Simulation summary

AM05 gives Sr2IrCoSi2 (P-4m2) (remark: doubtful: it includes the strain energy of another functional's geometry) an energy of formation of -0.61 eV/atom.

GGA-PBEsol predicts that RbNaZn2As2 (P-3m1) has an elastic Debye temperature of 269.2 K.

r²SCAN predicts that Co2Zn2Ge (#164) ([11-20] axis strained uniaxially by -2.4%) has a volume of 13.2 Å³/atom.

rVV10 predicts that BaRuRhP2 (#119) has a volume of 20.5 Å³/atom.

MACE-MPA-0 (machine-learned potential) predicts that RbCd4P2As (R-3m) (+1% biaxial strain in the (0001) plane) has an energy relative to the unstrained cell of 1.373 meV/atom and a mean in-plane stress, positive in tension of 0.809 GPa.

PET-OMat-S (machine-learned potential) predicts that CaCo3SnGe (#187) has an elastic constant C44 of 74.63 GPa, a Poisson's ratio (Hill average) of 0.271, a longitudinal speed of sound in a polycrystal of 5.197 km/s, a transverse speed of sound in a polycrystal of 2.915 km/s and an elastic Debye temperature of 380.2 K.

r²SCAN predicts that Cs3K2AuSb2 (R-3m) (+2.4% biaxial strain in the (0001) plane) has an energy relative to the unstrained cell of 5.733 meV/atom and a mean in-plane stress, positive in tension of 0.878 GPa.

RPA@r2SCAN gives ZrPdGa (P-6m2) an energy of formation of -0.77 eV/atom.

r²SCAN gives NaCuHgSnSe4 (I-4) (+1.2% biaxial strain in the (110) plane) a lowest optical phonon at the zone centre (negative if imaginary) of 32.16 cm⁻¹.

r²SCAN predicts that MgS (#136) has an energy of formation of -1.64 eV/atom. When MgS (Fm-3m) is measured, the formation enthalpy is -345 kJ/mol (298 K, thermochemical tables).

GGA-PBEsol predicts that Ti2TaCu3 (#10) has a phonon-limited resistivity at 300 K of 26.9 μΩ cm.

optB86b-vdW gives Pt2SSe2Te (#156) an energy of formation of -0.35 eV/atom.

GGA-PBEsol gives BaSrZrS4 (#11) an energy of formation of -1.87 eV/atom.

HSE gives K3GeSe3 (C2/m) (-2.4% biaxial strain in the (010) plane) a computed band gap of 2.89 eV.

HSE predicts that Ca3YLu2Rh6 (#65) has a lowest optical phonon at the zone centre (negative if imaginary) of 78.06 cm⁻¹.

OFR2 predicts that Ti2Li (I4/mmm) has a volume of 18.1 Å³/atom.

rVV10 predicts that TaWS3Te (#156) (remark: without LO-TO splitting) has a top optical phonon of 375 cm-1.

rVV10 gives Hf3Te2 (#139) ([100] axis strained uniaxially by +3%) a density of states within about 0.2 eV of the Fermi level of 0.546 states/eV per atom, an energy relative to the unstrained cell of 6.103 meV/atom and a uniaxial stress, positive in tension of 2.680 GPa.

rev-vdW-DF2 gives Pb4HgSe2Te3 (R3m) an energy of formation of -0.36 eV/atom.

MS-B86bl predicts that InAl4Sb2P3 (#8) has an energy of formation of -0.36 eV/atom.

r²SCAN predicts that Ca3LaFe4C4 (I4mm) (-1% biaxial strain in the (100) plane) (remark: without LO-TO splitting) has a top optical phonon of 640 cm-1.

GGA-PBEsol predicts that La6N2O2Se3S (#8) has a highest zone-centre vibration of the computed cell of 527.2 cm⁻¹ and an energy of mixing from La3NOS2 and La3NOSe2 in the C2/m structure of 9.310 meV/atom.

r²SCAN predicts that β-Al2TiO5 (#63) ([010] axis strained uniaxially by +1.2%) has a lattice constant a of 3.577 Å, a lattice constant b of 9.459 Å, a lattice constant c of 9.660 Å, a density of 3.695 g/cm³, a mean distance to the nearest neighbour of 1.854 Å and a shortest distance from O to its first shell of neighbours of 1.837 Å. As measured, Al2TiO5 (pseudobrookite, Cmcm) has a = 3.6 Å (Cmcm setting, single-crystal X-ray diffraction, on the paper's own axes). As measured, unstrained Al2TiO5 (Cmcm) has a density of 3.68 g/cm³.

GGA-PBEsol predicts that SrCd2Br5Cl (Cm) has a static permittivity of 6.8.